DFT results

monoclinic Ni3Sn4 (C2/m) by r²SCAN => average volume per atom 17.8 A^3/atom; vs experiment: volume 17.86 Å³/atom (diffraction)
fayalite (iron(II) orthosilicate) by optB86b-vdW => average volume per atom 10.7 A^3/atom; vs experiment: volume 10.98 Å³/atom (diffraction)
chalcopyrite lithium indium ditelluride by HSEsol => enthalpy of formation -0.74 eV per atom
tetragonal Cr5Ge3 (I4/mcm) by LDA => Cr spin moment 0.00 μB